First-principles data

Cd2ZnS2Se (space group P3m1), +0.75% biaxial strain in the (0001) plane | DFT-LDA | orientationally averaged effective hole mass (harmonic average) 0.241 m₀
K6Si2O7 (space group P21/c), +2.4% uniaxial strain along [010], other dimensions held | r2SCAN meta-GGA | strain energy 2.519 meV atom⁻¹ | uniaxial stress σ (positive in tension) 1.934 GPa
Ga3P2As (space group P3m1) | PET-MAD-S 1.6 (machine-learned potential) | heat of formation -0.49 eV per atom
TiRuO3 (space group R3c), -2% biaxial strain in the (0001) plane | r2SCAN meta-GGA | perpendicular strain ε_⊥ along the (0001) normal 2.518 %
LaAgTi2O6 (space group P4/mmm), +3.6% biaxial strain in the (001) plane | PBEsol+U | orientationally averaged effective hole mass (harmonic average) 1.826 m₀ | strain energy 30.23 meV atom⁻¹ | ⟨σ_∥⟩ (tension positive) 10.81 GPa
Lu2Zr2O7 pyrochlore | r²SCAN+D3(BJ) (remark: without LO-TO splitting) | highest optical phonon frequency at Γ 794 cm-1
LaScGaN3 (space group P3m1) | DFT (PBE) | average volume per atom 13.1 Å^3/atom
AlGaNAs (space group Cm) | LAK (remark: doubtful: it includes the strain energy of another functional's geometry) | heat of formation -0.37 eV per atom
2H β-gallium(II) selenide, +2.4% biaxial strain in the (0001) plane, other dimensions held | r²SCAN+D3(BJ) | calculated VBM–CBM gap 0.99 eV [measured: unstrained GaSe (P63/mmc): band gap = 2.0 eV]
RbNiFeAs2 (space group I-4m2) | DFT (PBE) | mass per unit volume 5.504 g/cc | mean NN distance 2.572 Å | cell length a 3.817 Å | unit-cell edge length c 14.49 Å | ⟨d⟩ from the Rb site to its 20 NNs 3.815 Å
BSbO4 (space group I41/amd) | DFT (PBEsol) | orientationally averaged effective hole mass (harmonic average) 1.707 m₀ | G_VRH 129.4 GPa | aggregate Young's modulus Y (VRH) 326.5 GPa | elastic stiffness constant C11 443.7 GPa | elastic stiffness constant C12 12.10 GPa
SnTiC2 (space group R-3m), -3.6% biaxial strain in the (0001) plane, other dimensions held | revPBE | calculated VBM–CBM gap 0.00 eV
CaSrNb2O6 (space group P4/mmm) | SevenNet-0 (machine-learned potential) | K_0 179 GPa
CdIn2Se4 (space group I-42m), -1.2% biaxial strain in the (001) plane | DFT (PBEsol) | cell length a 5.702 Å | unit-cell edge length c 11.93 Å | mass per unit volume 5.633 g/cc | mean NN distance 2.608 Å | shortest bond length from In to its first coordination sphere 2.602 Å | distance from In to its farthest first-shell neighbor 2.602 Å [measured: unstrained CdIn2Se4 (tetragonal pseudocubic, P-42m): density = 5.54 g/cm³]
B1 sodium bromide, +2.4% biaxial strain in the (001) plane | PET-OMat-S+D3(BJ) (machine-learned potential) | softest optical mode frequency at q = 0 (negative if unstable) 120.2 cm-1
Li4Fe2O5 (space group C2/c) | PBE+U | average volume per atom 14.0 Å^3/atom